| compound | symmetry | system | observed | theory | remark | result |
|---|---|---|---|---|---|---|
| hexagonal CoS6Sc2Sr | P6_3/mcm | - | - | r2SCAN | the magnetic order is undecided | net moment 0.00 μB/atom |
| tetragonal MnNNb | P4/nmm | element: N, hole: whole | - | r2SCAN, with a whole hole | - | cross-section at the first peak of the N K edge with a whole hole 1.643 Mb |
| CuCoInO4 | P2/m | - | - | r2SCAN+U | - | largest atomic moment 2.78 μB; magnetisation 0.00 T; lead of parallel spins over the best other order -82 meV per magnetic atom |
| monoclinic CoO4Sb | P2/c | - | - | r2SCAN+U | - | density 6.76 g/cm³; energy above competing phases 59 meV/atom |
| monoclinic BaSe4V | P2_1/c | - | - | r2SCAN | - | calculated least direct gap 1.08 eV |
| orthorhombic Ru3Si2V | Cmcm | element: Ru | - | r2SCAN | - | range of the isomer shifts of ⁹⁹Ru's sites 0.05 mm/s; quadrupole coupling of ⁹⁹Ru 0.15 mm/s |
| tetragonal S8Zr21 | I4/m | - | - | r2SCAN | - | energy of formation -0.98 eV/atom |
| BaHfSnTe5 | I4/mmm | - | - | r2SCAN | the magnetic order is undecided | largest atomic moment 0.16 μB; magnetisation 0.01 T; size of the spin polarisation at Fermi level 33 %; lead of parallel spins over the best other order 3 meV per magnetic atom |
| tetragonal Cs3IS | P4/nmm | - | - | HSE06 | - | calculated band gap 2.64 eV |
| Zr4TaNbN6 | Pm | - | - | r2SCAN | - | shear modulus 181 GPa; Young's modulus 447 GPa |
| 1T-CCl2Sc2 | - | - | - | r2SCAN | - | volume 18.7 Å³/atom |
| trigonal NaO8Ru3 | P-3m1 | - | - | r2SCAN | - | energy of formation -1.04 eV/atom |
| cubic O2Si | Ia-3d | - | O2Si (P42/mnm): optical gap = 8.75 eV (single crystal, 290 K, optical absorption threshold); O2Si (amorphous, fused quartz): density = 2200 kg/m³, or 2.2 g/cm³ (298 K) | HSE06 | - | calculated least direct gap 7.60 eV; density 2.30 g/cm³; energy above competing phases 12 meV/atom |
| cubic Al5LiS8 | F-43m | - | - | the RPA on formation and cohesion (on r2SCAN's orbitals) | - | formation energy by the RPA -1.41 eV per atom; cohesive energy by the RPA 4.23 eV per atom |
| V2As2O7 | I41md | - | - | r2SCAN+U | - | volume 14.8 Å³/atom |
| hexagonal LaPd5 | P6/mmm | (21-30)-oriented surface | - | r2SCAN | - | surface energy 1.47 J/m2 |
| B5C2 | Cc | - | - | r2SCAN | - | volume 7.2 Å³/atom |
| Zr3O | Cmmm | - | - | r2SCAN | - | phonon-limited resistivity at 300 K along the best direction in r2SCAN 16.84 μΩ cm; ratio of the highest to the lowest resistivity by direction in r2SCAN 2.38; phonon-limited resistivity at 77 K by Ziman's formula in r2SCAN 3.21 μΩ cm; rise of the phonon-limited resistivity with temperature at 300 K in r2SCAN 0.379 % per K; Drude lifetime of the electrons at 300 K in r2SCAN 13.2 fs; plasma energy in r2SCAN 3.83 eV |
| Y6RhO12 | R-3 | - | - | r2SCAN | - | largest atomic moment 1.31 μB; magnetisation 0.00 T; lead of parallel spins over the best other order -1 meV per magnetic atom |
| orthorhombic S5SiSr2Zn | Pbca | - | - | PET-MAD, harmonic, on a structure that the potential relaxed and DFT didn't | - | lowest optical phonon at Γ (negative if imaginary) by a learned potential 49 cm⁻¹; highest phonon at Γ without the LO shift by a learned potential 539 cm⁻¹; lowest phonon among the waves that double the cell (negative if imaginary) by a learned potential 48 cm⁻¹; most imaginary phonon (negative, or 0 if there is none) by a learned potential 0 cm⁻¹; top of the phonon spectrum by a learned potential 539 cm⁻¹; mean phonon frequency by a learned potential 215 cm⁻¹ |
| tetragonal CoIr2Sb | I4/mmm | - | - | r2SCAN | - | net moment 0.54 μB/atom |
| hexagonal Mg2O3Zr | P6_3/mmc | - | - | r2SCAN | - | volume 10.6 Å³/atom |
| WPN3 | P-6m2 | - | - | r2SCAN+rVV10 | - | density 9.45 g/cm³; energy above competing phases 135 meV/atom; cohesive energy 5.70 eV/atom |
| monoclinic CoMnO5Y | C2/c | - | - | r2SCAN+U | - | largest atomic moment 2.57 μB; magnetisation 0.00 T; lead of parallel spins over the best other order -7 meV per magnetic atom |